{"compound": "FeCoGaAl", "space_group": "P4mm", "system": "Si substituting for Ga, 1 in 8", "method": "DFT-PBE", "unit-cell parameter a [Å]": 2.869, "c-axis length [Å]": 5.713, "mean dopant–neighbour distance over the 8 closest atoms [Å]": 2.419, "relative change in volume per atom [%]": -0.905}
{"compound": "GeSi11", "space_group": "C2", "system": "neutral H interstitial, 36-atom cell", "method": "DFT-PBE", "remark": "doubtful", "total magnetic moment per cell [μB]": 0.136, "maximum local spin moment [μB]": 0.009}
{"compound": "dhcp Co(0001)", "system": "slab thickness = 6.0 Å", "observed": "Co (hcp, P63/mmc): work function 5.1 eV ((0001) face, 300 K, photoemission)", "method": "DFT-PBE", "WF [eV]": 5.0}
{"compound": "TiTaC2(11-20)", "space_group": "#166", "system": "slab thickness = 6.2 Å", "method": "WC", "mean density of states in a window of roughly ±0.2 eV centred on EF [states/eV per atom]": 0.600}
{"compound": "HfN", "space_group": "#186", "method": "DFT-PBEsol", "mean density of states in a window of roughly ±0.2 eV centred on EF [states/eV per atom]": 0.664, "average Fermi velocity [10⁵ m/s]": 4.303}
{"compound": "NiAs-type CrTe(11-20)", "space_group": "#194", "system": "slab thickness = 6.0 Å", "method": "DFT-PBE", "remark": "doubtful: it includes the strain energy of another functional's geometry", "surface energy σ [J/m^2]": 0.5}
{"compound": "CaCu2Pt3", "space_group": "#65", "method": "DFT-r2SCAN", "V/N [A^3/atom]": 17}
{"compound": "Cr2AsSb", "space_group": "P-6m2", "system": "(11-20) surface, 3.8 Å film", "method": "BLYP", "magnetic moment per atom [μ_B/atom]": 1.5}
{"compound": "InBi", "space_group": "#129", "observed": "volume 29.88 Å³/atom (diffraction)", "method": "PET-OMAD-S (machine-learned potential)", "V/N [A^3/atom]": 29}
{"compound": "NaCl-type ThS(110)", "system": "slab thickness = 6.0 Å", "method": "SevenNet-0 (machine-learned potential)", "surface energy σ [J/m^2]": 0.9}
{"compound": "ordered InSe0.5S0.5", "system": "Br-on-Se substitution (Br_{Se}) in a sheet, 1 out of 9", "method": "DFT-r2SCAN", "remark": "doubtful", "WF [eV]": 4.2}
{"compound": "PdIr", "space_group": "#166", "method": "DFT-r2SCAN", "mean density of states in a window of roughly ±0.2 eV centred on EF [states/eV per atom]": 1.163, "average Fermi velocity [10⁵ m/s]": 4.247}